Within DFT (PBEsol), CrRh₂S₄ (space group Fd3̄m) is found to have a V/N of 17 A^3/atom.

SrRuO₃ (space group P2₁/m) was studied in SCAN+rVV10, where its heat of formation equals -2.1 eV/atom.

Within DFT (r2SCAN), CaHgGe (space group P4/nmm) is found to have a reflectance at 589 nm of 58.95 %, an absorption index k at 589 nm of 3.641, a n(193 nm) of 1.022 and an absorption index k at 193 nm of 1.677.

RuNi2Cu3 (space group Pm) (+1% biaxial strain in the (010) plane) was studied in hybrid DFT (HSE06), where its density of states N(E) averaged over approximately E_F ± 0.2 eV equals 0.489 states/eV per atom.

Within PET-OMat-S (machine-learned potential), Cu₂GaBSe₄ (space group Ama2) (remark: without LO-TO splitting) is found to have a highest Γ-point phonon frequency of 610 cm⁻¹.

ReSSe (space group P3m1) was studied in r2SCAN+D3(BJ), where its density of states N(E) averaged over approximately E_F ± 0.2 eV equals 0.932 states/eV per atom.

Pb₂CdS₂Se (space group Imm2) (applied [001]–[100] shear of +1.5%) was studied in MACE-MPA-0 (machine-learned potential), where its strain energy per atom equals 0.344 meV per atom and its shear stress component equals 0.290 GPa.

As measured, unstrained LuTaO4 (P2/c) has a volume of 11.92 Å³/atom (diffraction). Within PET-MAD-S 1.6 (machine-learned potential), M'-type LuTaO₄ ((100)-plane biaxial strain: -1%) is found to have a V/N of 12 A^3/atom.

Cd₆Cu (space group R3̄) was studied in DFT (PBEsol), where its a-axis lattice constant equals 7.627 angstrom, its unit cell dimension c equals 8.117 angstrom, its ρ_calc equals 8.992 g cm⁻³ and its mean NN distance equals 2.855 angstrom.

Within DFT (PBEsol), Sc₁₀MnRu (space group P1̄) is found to have a V/N of 21 A^3/atom.

In experiments on C14H14Cl2HgN2O (P-1), a = 7.972, b = 9.355, c = 10.602 Å (single crystal, 293 K, single-crystal X-ray diffraction, on the paper's own axes). C₁₄H₁₄Cl₂HgN₂O (space group P1̄) was studied in HSE06+D3, where its a-axis lattice constant equals 8.138 angstrom, its unit-cell edge length b equals 9.256 angstrom, its unit cell dimension c equals 10.29 angstrom, its ρ_calc equals 2.168 g cm⁻³, its mean NN distance equals 1.252 angstrom and its minimum first-shell coordination distance d_min of N equals 1.277 angstrom.

Cd₅HgSe₃Te₃ (space group P3m1) was studied in SevenNet-l3i5 (machine-learned potential), where its bulk modulus B_0 equals 37 GPa.